DFT results

Ge; r2SCAN; K_0 71 GPa [lab value: bulk modulus 77 GPa (diamond structure, single crystal)]
Bi2Mg2Ba (space group P-3m1), -1.5% (0001) biaxial strain; PBE; average volume per atom 34.2 Å^3/atom [lab value: unstrained Bi2Mg2Ba (P-3m1): volume 33.63 Å³/atom (diffraction)]
ordered GaTe0.125Se0.875 (space group P3m1); PBE+D3(BJ); electron band mass 0.10 m_0
GaAlIn4Se3S3 (space group Cm), +2% (001) biaxial strain; LDA; computed direct band gap 1.020 eV
ordered Hg0.5Mg0.5S (space group P63mc); LDA; Debye temperature from elastic constants 204.2 K
Se (space group Pm-3m); PBE; density of states within about 0.2 eV of the Fermi energy 0.486 states/eV per atom; average electron speed at the Fermi level 16.07 10⁵ m/s
ordered RuSi0.25Ge0.75 (space group R3); HSE06; computed direct band gap 0.821 eV
Sn2LaKO6 (space group I-42m), -0.75% (001) biaxial strain; PBEsol; lattice strain perpendicular to the (001) planes 0.558 %
WTi (space group Pm-3m), +0.5% (001) biaxial strain; PET-OMAD-S (machine-learned potential) (remark: without LO-TO splitting); highest Γ-point phonon frequency 263 cm⁻¹
Ir6GeSi2 (space group P-62m); PBE; crystallographic density D_x 16.26 g/cc; nearest-neighbor distance averaged over all atoms 2.402 Å; length of lattice vector a 6.258 Å; cell length c 3.861 Å; mean distance between the Ir site and its first-shell neighbors 2.757 Å
As4P3Cl3 (space group Pc), +1.5% (001) biaxial strain; PBE+D3(BJ); direction-averaged hole mass m_h (harmonic mean) 1.658 m_0
ScIn2SbSe2Te4, sheet; PBEsol (remark: doubtful); ionisation energy 5.40 eV
NiMnK3O4 (space group Cmcm); PBE+U; formation enthalpy -1.59 eV/atom
MnP-type PtGe (space group Pnma); PBEsol; density of states within about 0.2 eV of the Fermi energy 0.266 states/eV per atom
ScAlN2 (space group Pna21); PBEsol (remark: doubtful); cell length c 4.789 Å
PbSiBi2 (space group R3m); SCAN; computed band gap 0.00 eV